Computed values

Compound & Symmetry & Case & Functional & Remark & Result & measured \\
\hline
copper indium telluride & I$\bar{4}$2d & - & mBEEF & - & volume 30 Å3/atom & volume 29.33 Å³/atom (diffraction) \\
R-niobium(V) oxide & - & - & HSE & - & computed electronic band gap 3.8 eV & Nb2O5 (amorphous): band gap 3.4 eV \\
LaPd$_4$Al$_3$ & C2/m & - & HSE & doubtful: it includes the strain energy of another functional's geometry & formation energy from the elements -1.0 eV per atom & - \\
CaBi$_2$HfO$_6$ & P$\bar{6}$m2 & - & HSE & - & computed electronic band gap 1.7 eV & - \\
double perovskite strontium aluminum tantalate & Fm$\bar{3}$m & +1.5% biaxial strain in the (110) plane & mBJ & - & energy at which optical absorption first reaches 10 per micrometre 5.562 eV; reflectance at 589 nm 10.43 %; refractive index at 589 nm 1.954; k at 589 nm 0.000; refractive index at 193 nm 1.954; k at 193 nm 1.359 & - \\
monoclinic hafnia & P2$_1$/c & +3% shear strain between [010] and [001] & HSE & - & computed electronic band gap 5.7 eV & unstrained HfO2 (monoclinic, P21/c): band gap 5.8 eV \\
Mg2Zn3Se3Te2 & R3m & at 1 GPa & GW (G₀W₀@r²SCAN) & - & computed electronic band gap 1.9 eV & - \\
Rh$_5$TlAl$_4$ & P4/mmm & - & HSE & doubtful: it includes the strain energy of another functional's geometry & formation energy from the elements -1.1 eV per atom & - \\
Hg3Zn2S5 & I-4m2 & - & GGA-PBEsol & - & lowest optical-branch frequency at the BZ center (negative for an imaginary mode) 23.07 1/cm; energy at which optical absorption first reaches 10 per micrometre 1.951 eV; reflectance at 589 nm 28.03 %; refractive index at 589 nm 3.132; k at 589 nm 0.577; refractive index at 193 nm 2.077 & - \\
ordered ZnS$_{0.75}$Te$_{0.125}$Se$_{0.125}$ & Pm & - & r²SCAN & - & mass density 4.571 g/cm^3; average nearest-neighbour interatomic distance 2.358 Å; lattice parameter a 6.389 Å; lattice constant b 7.783 Å; length of lattice vector c 6.735 Å; β angle of the conventional unit cell 90.01 degrees & - \\
ordered In$_{0.75}$Ga$_{0.25}$As$_{0.25}$Sb$_{0.75}$ & R3m & - & PET-OMat-S (machine-learned potential) & - & formation energy from the elements -0.1 eV per atom & - \\
Ag5F4I & I4/m & +0.75% biaxial strain in the (001) plane & HSE & - & strain perpendicular to the (001) plane -0.735 % & - \\